DFT-PBEsol predicts that fluorite-type PtAl2 (Fm-3m) (+2.4% biaxial strain in the (110) plane, other dimensions held) has a calculated band gap of 0.00 eV. Experimentally, unstrained PtAl2 (Fm-3m) has a band gap of 0 eV (a metal, no gap).
PBE0@PBE predicts that diamond cubic Si (Fd-3m) (at 8 GPa) has a calculated band gap of 1.61 eV. In experiments on Si (diamond, Fd-3m) at ambient pressure, the band gap is 1.11 eV (298 K).
PBE0@PBE predicts that KF (Fm-3m) ((001) biaxial strain, ε = -1.5%) has a calculated band gap of 9.28 eV. Experimentally, unstrained KF (Fm-3m) has a band gap of 10.9 eV.
DFT (LDA) predicts that YInNAs (P3m1) has a calculated band gap of 0.77 eV.
DFT (LDA) predicts that In₂AlP₂As (I-4m2) has a calculated band gap of 0.90 eV.
DFT-PBE predicts that NaSbF₆ (Fm-3m) (at 10 GPa) has a calculated band gap of 5.76 eV.
DFT-PBEsol gives alpha-GeTe (-1% axial strain in the [1-100] direction) a calculated band gap of 0.24 eV. As measured, unstrained GeTe (distorted rock salt, R3m) has a band gap of 0.6 eV.
PBE0 gives ordered AlAs₀.₅Sb₀.₅ (P-4m2) (at 1 GPa) a calculated band gap of 1.97 eV.
DFT-PBE gives ordered AgBr₀.₅Cl₀.₅ (P4/mmm) a calculated band gap of 0.62 eV.
GW (G₀W₀@PBEsol) predicts that ScKTe₂ (R-3m) has a calculated band gap of 1.89 eV.
DFT-PBE predicts that Zr2N2S (P-3m1) (+2% biaxial strain in the (0001) plane, other dimensions held) has a calculated band gap of 0.55 eV. In experiments on Zr2N2S (P63/mmc), the optical gap is 2.9 eV (film, nanostructure, 99 nm, ellipsometry).
HSE06@PBE predicts that alpha-CsCl (Pm-3m) has a calculated band gap of 6.64 eV. In experiments on it, the band gap is 8.2 eV.
DFT (r2SCAN) predicts that Al₃NiCoRu (P4mm) has a calculated band gap of 0.00 eV.
DFT-PBEsol gives Pb₃SnTe₄ (Pm-3m) a calculated band gap of 0.00 eV.
DFT (LDA) predicts that ordered In₀.₅Al₀.₅N (Pmc2₁) (in the unit cell of GaAlN₂) has a calculated band gap of 2.12 eV. Experiment gives In0.5Al0.5N (alloy, wurtzite, P63mc) an optical gap of 2.56 eV (film, sputtered on sapphire, degenerate n-type 10^20-10^21 cm-3, Burstein-Moss shifted).
DFT-PBEsol predicts that cubic SrF2 (Fm-3m) has a calculated band gap of 6.89 eV.
DFT-PBEsol predicts that 4H-Ag ((0001) biaxial strain, ε = -3%) has a calculated band gap of 0.00 eV. Experimentally, unstrained Ag (phase not stated) has a band gap of 0 eV (a metal, no gap).
HSE06@PBE predicts that rock-salt NaBr (Fm-3m) has a calculated band gap of 5.31 eV. In experiments on it, the band gap is 7.5 eV (NaCl structure, approximate value).
WC gives ordered Hg₀.₅Zn₀.₅Se (P3m1) a calculated band gap of 0.00 eV.
HSE06@PBE gives Be₂CaN₂ (I4/mcm) a calculated band gap of 3.85 eV.
DFT-PBEsol gives NbTa₂TiC₄ (I-4m2) a calculated band gap of 0.00 eV.
PBE0@PBE gives Cs2RbBiCl6 (Fm-3m) a calculated band gap of 5.66 eV.
GLLB-SC gives Si₂N₂O (Cmc2₁) (at 1.5 GPa) a calculated band gap of 8.15 eV.
optB88-vdW predicts that SrCaZnN2 (Cmcm) has a calculated band gap of 0.94 eV.
DFT (r2SCAN) predicts that InAl3N2As2 (P-4m2) has a calculated band gap of 0.53 eV.
GW (G₀W₀@PBE) predicts that half-Heusler TiNiGe (F-43m) (at 12 GPa) has a calculated band gap of 1.05 eV.
DFT-PBE gives ordered Sc₀.₅Ga₀.₅N (P3m1) a calculated band gap of 2.22 eV.
AM05 gives wurtzite GaP (P6₃mc) a calculated band gap of 1.29 eV. Experiment gives GaP (P63mc) a band gap of 2.19 eV (nanostructure, film, 10 K, photoluminescence excitation).
GW (G₀W₀@PBE) gives ZnBeS₂ (P3m1) a calculated band gap of 4.37 eV.
DFT (r2SCAN) gives fcc Pt (+2.4% biaxial (001) strain at constant perpendicular cell length) a calculated band gap of 0.00 eV. As measured, unstrained Pt (Fm-3m) has a band gap of 0 eV (a metal, no gap).
B3LYP gives RbO₃Cl (R3m) a calculated band gap of 7.21 eV.
SCAN gives ordered Sc₀.₅Al₀.₅N (P4/nmm) a calculated band gap of 0.63 eV.